Calculated properties

BNbO4 (F-43m) was studied in PBEsol, where its mean atomic volume equals 18.3 Å³/atom. Experimentally, BNbO4 (I41/amd) has a volume of 8.81 Å³/atom (diffraction).

CdZn3SeTe2S (Pm) was studied in HSE06, where its calculated bandgap equals 1.34 eV.

Sn₂MgBaTe₄ (P2/m) was studied in PET-OMAD-S (machine-learned potential) (remark: without LO-TO splitting), where its maximum zone-center phonon frequency (no LO-TO splitting) equals 150 1/cm.

Mg₄SeTe₃ (R3m) (biaxially strained by -0.8% in the (0001) plane) was studied in DSH, where its calculated bandgap equals 3.53 eV.

In₄Co₂Fe (I4/mmm) was studied in r2SCAN (remark: doubtful), where its second-order elastic constant C44 equals 68.70 GPa, its ν (Hill average) equals 0.253, its aggregate compressional wave velocity VP equals 4.053 km s⁻¹, its speed of sound (shear waves, polycrystal) equals 2.332 km s⁻¹ and its elastic-constant Debye temperature TD equals 296.3 K.

Within PBEsol, Zn₃Mg₃S₂Te₃Se (Cm) ([010] axis strained uniaxially by -2%) is found to have a strain energy of 1.925 meV per atom and a uniaxial tensile stress (negative in compression) of -1.201 GPa.

Within HSEsol, Ca2SF2 (P-3m1) is found to have a mean atomic volume of 16.8 Å³/atom.

Within Stillinger-Weber (force field), Hg₄CdSSeTe₃ (Cm) is found to have a speed of sound (shear waves, polycrystal) of 1.537 km s⁻¹ and an elastic-constant Debye temperature TD of 164.0 K.